formula  space group  system  theory  remark  result  experiment
ordered Mg0.5Zn0.5Ga2O4  F-43m, cubic  -  DFT (PBEsol)  -  electron band mass 0.26 m_0  -
Li2MnF4  Cmmm, orthorhombic  biaxially strained by -1% in the (001) plane  DFT (PBEsol)  -  cell length a 5.680 Å; unit cell dimension b 8.513 Å; unit-cell parameter c 3.203 Å; mass per unit volume 3.106 g/cc; average nearest-neighbor distance 1.887 Å; minimum first-shell distance around Li 1.836 Å  -
LiCr3O8  Pnnm, orthorhombic  -  vdW-DF-cx  not the ground state  net spin moment 0.25 μB/atom  -
ordered Mg0.5Hg0.5Se  Pm, monoclinic  biaxially strained by +0.5% in the (001) plane  DFT-LDA  -  direction-averaged hole mass m_h (harmonic mean) 0.468 m_0  -
LuHfNO2  Pmma  -  DFT (PBEsol)  -  direction-averaged hole mass m_h (harmonic mean) 0.504 m_0  -
ordered Sc0.5Al0.5BN2  Pm, monoclinic  [001] axis strained uniaxially by -3%  DFT-LDA  -  calculated band gap E_g 1.92 eV  -
Ba2TaSnO6  P4/mmm  +4.5% biaxial strain in the (001) plane  SevenNet-0 (machine-learned potential)  -  energy difference ΔE with respect to the unstrained lattice 49.61 meV atom⁻¹; mean in-plane normal stress in the tension-positive convention 11.43 GPa  -
fluorite CdF2  -  -  rev-vdW-DF2  without LO-TO splitting  highest-frequency Γ mode without LO–TO splitting 296 1/cm  highest zone-centre phonon 315 cm⁻¹ (300 K, Raman scattering)
CoPtSi2  Pmc2_1, orthorhombic  +1.12% shear deformation between [100] and [010]  DFT (PBEsol)  -  average nearest-neighbor distance 2.289 Å; minimum first-shell distance around Co 2.256 Å; largest Co–ligand distance in the first coordination shell 2.854 Å  -
LaAu2  Imma, orthorhombic  -  PBE+D3(BJ)  -  calculated band gap E_g 0.00 eV  -
ordered Sn0.25Ge0.25Si0.5O2  C2, monoclinic  biaxially strained by +2% in the (010) plane  MACE-MPA-0 (machine-learned potential)  -  energy difference ΔE with respect to the unstrained lattice 1.965 meV atom⁻¹; mean in-plane normal stress in the tension-positive convention 0.943 GPa  -
MnPtNi2  Pmm2  -1% biaxial strain in the (001) plane  DFT (PBEsol)  -  DOS near E_F (about ±0.2 eV) 1.116 states/eV per atom; mean Fermi speed 2.320 10⁵ m/s; spin polarisation in the vicinity of the Fermi level -4.10 %; largest local spin magnetic moment μ_spin 3.361 Bohr magnetons; energy difference ΔE with respect to the unstrained lattice 2.420 meV atom⁻¹; mean in-plane normal stress in the tension-positive convention -3.082 GPa  -
Ta2NbN3  P-62m, hexagonal  at a pressure of 2 GPa  DFT (PBEsol)  -  total DOS at the Fermi energy 0.123 states/eV per atom  -
HfCo2Si2  I4/mmm, tetragonal  -  DFT-LDA  -  DOS near E_F (about ±0.2 eV) 0.537 states/eV per atom  -
ordered Mg0.5Zn0.5O  Pmn2_1, orthorhombic  under uniaxial strain of -2.4% in the [001] direction, other dimensions fixed  DFT (PBEsol)  -  calculated band gap E_g 1.85 eV  Mg0.5Zn0.5O (alloy): band gap 4.5 eV (film)
TaNb2CN2  C2, monoclinic  -  DFT (PBEsol)  doubtful: the k-mesh, or the interpolation on it, may be too coarse  DOS near E_F (about ±0.2 eV) 0.419 states/eV per atom  -
BaTaO3  Pm-3m, cubic  constrained to the BaPaO3 lattice  MACE-MPA-0 (machine-learned potential)  -  K_0 41 GPa  -
BaSn  Cmcm, orthorhombic  -  TPSS  -  DOS near E_F (about ±0.2 eV) 0.416 states/eV per atom  -
MoNbN  P3m1  -  DFT (PBE)  doubtful: it includes the strain energy of another functional's geometry  enthalpy of formation -0.46 eV/atom  -
Y2HfTiO7  Cm, monoclinic  -  optB88-vdW  doubtful: it includes the strain energy of another functional's geometry  enthalpy of formation -3.72 eV/atom  -
CdZnO2  R3m  -  mBJ  -  calculated band gap E_g 1.68 eV  -
alpha-CsPbBr3  -  +1.5% biaxial strain parallel to (001), zero out-of-plane strain  DFT-LDA  -  direction-averaged hole mass m_h (harmonic mean) 0.122 m_0; mean in-plane normal stress in the tension-positive convention 0.939 GPa  unstrained CsPbBr3 (Pnma): hole mass 0.26 m_e (angle-resolved photoelectron spectroscopy)
NdIrAuSi3  P-6m2, hexagonal  -  DFT (PBE)  -  mass per unit volume 9.738 g/cc; average nearest-neighbor distance 2.657 Å; cell length a 5.465 Å; unit-cell parameter c 4.072 Å; average distance from the Ir site to its 6 nearest neighbors 2.544 Å  -
ordered InP0.5As0.5  P-4m2, tetragonal  at a pressure of 1 GPa  SevenNet-l3i5 (machine-learned potential)  -  lowest ω_opt(Γ) (< 0 if imaginary) 59.82 1/cm  -
tetragonal perovskite SrZrO3  -  biaxially strained by -2.4% in the (001) plane  CHGNet 0.3.0+D3(BJ) (machine-learned potential)  -  volume per atom 13.6 Å³/atom  unstrained SrZrO3 (Pnma): volume 13.79 Å³/atom (diffraction)
RuRhNiAl  F-43m, cubic  -  PET-OMat-S (machine-learned potential)  -  volume per atom 13.1 Å³/atom  -
SnNiPF  P4/mmm  -  TPSS  -  net spin moment 0.20 μB/atom  -
Sn3HfF10  Pmmm, orthorhombic  at a pressure of 9 GPa  DFT (PBE)  -  volume per atom 12.7 Å³/atom  -
VSnTe4  P-3m1, trigonal  -  PBE+D3(BJ)  -  volume per atom 27.4 Å³/atom  -
ordered Hf0.5Zr0.5O2  P-4m2, tetragonal  biaxially strained by +3% in the (100) plane  r2SCAN meta-GGA  -  unit-cell parameter c 5.372 Å; mass per unit volume 7.958 g/cc; average nearest-neighbor distance 2.053 Å; minimum first-shell distance around Zr 2.038 Å; largest Zr–ligand distance in the first coordination shell 2.092 Å; perpendicular strain ε_⊥ along the (100) normal -2.291 %  -
cubic BaSnO3  -  [111] axis strained uniaxially by -0.5%  DFT (PBEsol)  -  volume per atom 14.0 Å³/atom  unstrained BaSnO3 (Pm-3m): volume 13.87 Å³/atom (diffraction)
ordered GeS0.5Se1.5  C2, monoclinic  [001] axis strained uniaxially by -0.8%  HSE06@PBE  -  calculated direct band gap 2.693 eV  -